Calculated properties

Within DFT-PBEsol, Os2Nb2La (space group I4/mmm, No. 139) is found to have a volume of 20.6 Å³/atom.
Within DFT (r2SCAN), Sn3Mn2O8 (space group C2/m, No. 12) is found to have a bulk modulus of 131 GPa.
Within r2SCAN+U, Fe9O10 (space group P-1) is found to have a gain of the lowest order found, collinear or not, over the try's own of 5.0 meV per magnetic atom, a gain of a non-collinear order with the crystal held of 0.0 meV per magnetic atom, a gain of a non-collinear order over the lowest collinear one of 0.0 meV per magnetic atom, a gain of a non-coplanar order over the lowest flat or collinear one of 0.0 meV per magnetic atom, a lead of the lowest order, collinear or not, over parallel spins of 50 meV per magnetic atom and a magnetisation with spins free to turn of 0.00 T.
Within r2SCAN0, NaBaP3O9·3H2O (space group P-1, No. 2) is found to have a volume of 11.7 Å³/atom. Measurements on it find a volume of 11.88 Å³/atom (diffraction).
KRbS (space group F-43m, No. 216) was studied in r2SCAN+rVV10, where its density equals 2.42 g/cm³, its energy above competing phases equals 33 meV/atom and its cohesive energy equals 2.85 eV/atom.
AlInAg2Te4 (space group I-4, No. 82) was studied in the RPA on the bulk modulus (on r2SCAN's orbitals), where its bulk modulus by the RPA equals 46.5 GPa.
Within r2SCAN+rVV10, CoSbS (space group P213, No. 198) is found to have a shear modulus of 96 GPa and a Young's modulus of 229 GPa.
NbFe (space group R-3m) was studied in DFT (r2SCAN), where its magnetisation μ0M in r2SCAN equals 0.00 T.
a MgY2Se4 spinel(100) slab was studied in DFT (r2SCAN) (remark: may be polar), where its surface energy equals 0.72 J/m2.
a hexagonal GaMn3(30-31) slab was studied in DFT (r2SCAN), where its surface energy equals 1.46 J/m2.
SnRuAu2 (space group P4/mmm, No. 123) was studied in DFT (r2SCAN), where its volume equals 17.1 Å³/atom.
V2Ti3Ge3 (space group P63/mcm, No. 193) was studied in r2SCAN with spin-orbit coupling in second variation, where its orbital moment of the most magnetic atom in r2SCAN equals -0.016 μB.
Within hybrid DFT (HSE06), CaSi7N10 (space group Pc, No. 7) is found to have an energy of formation of -1.18 eV/atom.
Within DFT (r2SCAN), Mn7C3 (space group Pnma, No. 62) is found to have an energy of formation of 0.01 eV/atom. When it is measured, the formation enthalpy is -112.2 kJ/mol, or -0.1163 eV/atom (298 K).
Within r2SCAN+U, colquiriite-type CrCaLiF6 is found to have a bulk modulus of 71 GPa.
MgLi2Br4 (space group Cmmm, No. 65) was studied in hybrid DFT (HSE06), where its calculated least direct gap equals 5.84 eV and its calculated band gap with spin-orbit coupling equals 5.66 eV.
a SnSrLi2Te4(100) slab (space group I-42m, No. 121) was studied in r2SCAN+rVV10, where its surface energy equals 0.37 J/m2.
ZnInAsSe (space group R3m) was studied in hybrid DFT (HSE06), where its calculated band gap equals 1.03 eV.
Cu2CaSr2TlO7 (space group P4/mmm, No. 123) was studied in DFT (r2SCAN), where its bulk modulus equals 128 GPa.
IrY3O (space group Cmcm, No. 63) was studied in DFT (r2SCAN), where its volume equals 20.3 Å³/atom.
Within hybrid DFT (HSE06), AgBr2Cl (space group P21/m, No. 11) is found to have a calculated least direct gap of 1.86 eV.
Within DFT (r2SCAN), Zr5S2 (space group C2/c, No. 15) is found to have a net moment of 0.00 μB/atom.
Within PBEsol+DMFT at 600 K, paramagnetic, Co2MgK3F9 (space group P4/mmm, No. 123) is found to have a largest instantaneous local moment along one axis by DMFT of 2.94 μB, a paramagnet's largest lasting local moment along one axis by DMFT of 2.90 μB and a gap of the paramagnet by DMFT of 5.28 eV.
TaLiO2 (space group P63/mmc, No. 194) was studied in hybrid DFT (HSE06), where its calculated band gap equals 2.71 eV.
SnInZr (space group Cmcm, No. 63) was studied in DFT (r2SCAN), where its shear modulus equals 53 GPa and its Young's modulus equals 132 GPa.
Within r2SCAN+rVV10, Ba2GeS4 (space group Pnma, No. 62) is found to have a shear modulus of 14 GPa and a Young's modulus of 38 GPa.
PdAs2 (space group Pa-3, No. 205) was studied in r2SCAN+rVV10, where its net moment equals 0.00 μB/atom.
a Mn3Zn2O8(10-12) slab (space group P63mc, No. 186) was studied in r2SCAN+U (remark: may be polar), where its surface energy equals 1.34 J/m2.
ThCu4Hg (space group F-43m) was studied in DFT (r2SCAN), where its energy of formation equals -0.18 eV/atom.
Within DFT (r2SCAN), a MgBaSi(001) slab (space group P4/nmm, No. 129) is found to have a surface energy of 0.29 J/m2.
Within r2SCAN+rVV10, SnSe3 (space group C2/m, No. 12) is found to have a density of 5.51 g/cm³, an energy above competing phases of 77 meV/atom, a cohesive energy of 3.13 eV/atom and a states at Fermi level of 0.31 per eV per atom.
SrZrN2 (space group R-3m) was studied in hybrid DFT (HSE06), where its calculated band gap equals 1.17 eV.